Task: estimate the r²SCAN+D3(BJ) result for AsAt3 (R-3) (at 6 GPa).
Answer: V/N 32.8 Å^3/atom

Q: What does mBEEF give for NiRh3La2 (R-3m)?
A: The V/N is 17.7 Å^3/atom.

Task: estimate the LDA result for Se5S3 (P1) (at 6 gigapascals).
Answer: V/N 20.4 Å^3/atom

Q: What does PBEsol give for AlBP2 (Pmn21) (+1.6% uniaxial strain along [001])?
A: The V/N is 15.7 Å^3/atom.

Q: What does PBEsol give for W3NbCN3 (P3m1)?
A: The V/N is 10.3 Å^3/atom.

Q: What does r²SCAN give for FeZn (Pm-3m)?
A: The V/N is 12.8 Å^3/atom.

Task: estimate the rSCAN result for GaAlBP3 (P3m1) (-0.75% biaxial strain in the (0001) plane).
Answer: V/N 17.4 Å^3/atom

Task: estimate the PET-OMat-S (machine-learned potential) result for WZrC (P-62m).
Answer: V/N 13.7 Å^3/atom

Q: What does r²SCAN give for AuSr2 (Fm-3m)?
A: The V/N is 37.1 Å^3/atom.

Q: What does vdW-DF give for SrAuZnSi2 (F222)?
A: The V/N is 20.9 Å^3/atom.

Q: What does PET-OMat-S (machine-learned potential) give for MgIr3 (Imm2) (at 3 GPa)?
A: The V/N is 14.5 Å^3/atom.

Task: estimate the optB86b-vdW result for Pt5S3Se5Te2 (P3m1).
Answer: V/N 20.9 Å^3/atom

Q: What does PBEsol give for Al2Fe7 (P-3m1) (at 3 gigapascals)?
A: The V/N is 11.1 Å^3/atom.

Task: estimate the PET-OMat-S+D3(BJ) (machine-learned potential) result for Al2Ga2BP5 (R3m) ((10-10)-plane biaxial strain: +1.5%).
Answer: V/N 18.8 Å^3/atom

Q: What does HSE06 give for CuAu2BiSe4 (I-42m)?
A: The V/N is 26.2 Å^3/atom.

Task: estimate the HSE06 result for NbCrSr2O6 (C2/m) (+1% [010] uniaxial strain) (remark: not the ground state).
Answer: V/N 12.2 Å^3/atom

Task: estimate the PBEsol result for Sc3Rh3FeCo2Cd3 (Imm2).
Answer: V/N 15.4 Å^3/atom

Task: estimate the CHGNet 0.3.0 (machine-learned potential) result for Ca6La3SrBa2 (I4mm) ((110)-plane biaxial strain: +1.5%).
Answer: V/N 45.6 Å^3/atom

Q: What does PET-OMAD-S (machine-learned potential) give for Mg2STe (P3m1)?
A: The V/N is 27.5 Å^3/atom.

Q: What does rigid-ion Morse (force field) give for titanium dioxide (Fd-3m)?
A: The V/N is 23.3 Å^3/atom.
In the lab, TiO2 (P42/mnm) shows a volume of 10.41 Å³/atom (diffraction).

Task: estimate the EAM (force field) result for Al3Pt2 (P-3m1).
Answer: V/N 16.4 Å^3/atom

Task: estimate the PBEsol result for V4GaGe (P4/mmm) (-2% biaxial strain in the (001) plane).
Answer: V/N 13.0 Å^3/atom

Task: estimate the r²SCAN result for Mg3SSe2 (Immm).
Answer: V/N 19.4 Å^3/atom

Q: What does r²SCAN give for RhCa2 (I4/mcm)?
A: The V/N is 25.7 Å^3/atom.